First-principles data

Crystal & Symmetry & System & Method & Remark & Result & lab value \\
\hline
nickel(II) iodide (NiI$_{2}$) & - & two-dimensional structure & WC & doubtful & conduction-band effective mass 0.95 m_0 & - \\
Hf5ZrN6 & P-62m & +2.25% uniaxial strain along [0001] & CHGNet 0.3.0 (machine-learned potential) & - & average volume per atom 11.8 A^3/atom & - \\
LaTiPt$_{2}$ & Fm$\bar{3}$m, No. 225 & - & PBE & not the ground state & calculated energy band gap 0.00 eV & - \\
CrCo2Ge & Fm-3m & at 8 GPa & r2SCAN & - & density of states within about 0.2 eV of the Fermi energy 0.456 states/eV per atom; average Fermi velocity 2.747 10⁵ m/s; near-E$_{F}$ spin polarization 98.16 %; maximum spin magnetic moment on a single atom 2.246 μ_B & - \\
trimanganese carbide (Mn$_{3}$C) & Pnma, No. 62 & - & rSCAN & - & calculated energy band gap 0.00 eV & - \\
CdZnSe$_{2}$ & R3m, No. 160 & - & PET-MAD-S 1.6+D3(BJ) (machine-learned potential) & - & average volume per atom 25.2 A^3/atom & - \\
GaAlSb$_{2}$ & R3m, No. 160 & - & PET-MAD-S 1.6 (machine-learned potential) & without LO-TO splitting & highest optical phonon frequency at Γ 318 1/cm & - \\
10H-silicon carbide & P3m1, No. 156 & P = 15 GPa & GFN1-xTB (tight binding) & - & average volume per atom 10.6 A^3/atom & SiC (P3m1) at ambient pressure: volume 10.34 Å³/atom (diffraction) \\
Mg3FeB8 & Cmmm & +0.5% biaxial strain in the (001) plane & r2SCAN & doubtful & strain energy 0.526 meV per atom; half-trace of the in-plane stress tensor (compression negative) 2.022 GPa & - \\
InAlN$_{2}$ & P3m1, No. 156 & P = 6 GPa & B3LYP & - & calculated E$_{g}$ (direct) 2.557 eV & Al0.5In0.5N (alloy, wurtzite, P63mc): optical gap 2.56 eV (film, sputtered on sapphire, degenerate n-type 10^20-10^21 cm-3, Burstein-Moss shifted) \\
CoAuCu$_{2}$Sn$_{4}$ & P3m1, No. 156 & uniaxial strain ∥ [11$\bar{2}$0]: -1% & PBE & - & density of states within about 0.2 eV of the Fermi energy 0.430 states/eV per atom; strain energy 0.490 meV per atom; longitudinal stress in uniaxial tension (+) or compression (−) -0.793 GPa & - \\
Ag$_{3}$Cu$_{2}$CoSn$_{2}$ & R3m, No. 160 & - & MACE-MPA-0 (machine-learned potential) & - & formation energy from the elements 0.19 eV atom⁻¹ & - \\
InGaAlP$_{3}$ & Cm, No. 8 & uniaxial strain ∥ [010]: -1.5% & r2SCAN & - & average volume per atom 21.8 A^3/atom & - \\
Heusler Cu$_{2}$NiSn & - & - & PBE & - & lattice parameter a 6.083 angstrom; calculated density 8.984 g/cm3; mean nearest-neighbor separation 2.634 angstrom & a = 5.958 Å (Cu2MnAl type) \\
Ag$_{2}$AuCl$_{3}$ & P$\bar{3}$m1, No. 164 & lattice parameters set to Ag$_{2}$AuBr$_{3}$ values & PBE & doubtful: so small a gap may close between the k-points & calculated energy band gap 0.09 eV & - \\
cubic perovskite BaNbO$_{3}$ & Pm$\bar{3}$m, No. 221 & under uniaxial strain of +1.5% in the [110] direction, other dimensions fixed & PBE & - & mean nearest-neighbor separation 2.237 angstrom; shortest bond length from O to its first coordination sphere 2.060 angstrom; d$_{max}$ from O to its first coordination shell 2.076 angstrom & - \\
Na3WN3 & Cc & +1% biaxial strain in the (010) plane & PBEsol & - & calculated energy band gap 1.67 eV & - \\
GeHfO$_{4}$ & Cmmm, No. 65 & uniaxial strain ∥ [001]: -2.4% & PBE & without LO-TO splitting & highest optical phonon frequency at Γ 790 1/cm & - \\
pyroxene CaMnGe$_{2}$O$_{6}$ & - & - & r2SCAN & - & maximum spin magnetic moment on a single atom 4.540 μ_B & ordered moment 4.17 μB (for Mn, 2 K, neutron powder diffraction) \\
Sc$_{2}$Ru$_{3}$Ni$_{3}$C$_{2}$ & P$\bar{4}$m2, No. 115 & (001) in-plane biaxial strain of -1% & PBE & - & density of states within about 0.2 eV of the Fermi energy 0.639 states/eV per atom; strain energy 3.068 meV per atom; half-trace of the in-plane stress tensor (compression negative) -3.971 GPa & - \\
Y$_{2}$Sc$_{5}$InN$_{8}$ & Cmmm, No. 65 & shear strain of +2.25% between the [010] and [001] directions & LDA & - & strain energy 2.704 meV per atom; shear stress τ 3.236 GPa & - \\
monoclinic HfO2 & P21/c & - & PBE & - & bulk modulus K 204 GPa & bulk modulus 195 GPa (X-ray diffraction under pressure) \\
YAlN$_{2}$ & P$\bar{4}$m2, No. 115 & ordered, space group Pm, 67% unlike pairs & PET-OMAD-S (machine-learned potential) & - & average volume per atom 13.8 A^3/atom & - \\
L12 Fe3Pd & Pm-3m & - & PBEsol & - & bulk modulus K 184 GPa & - \\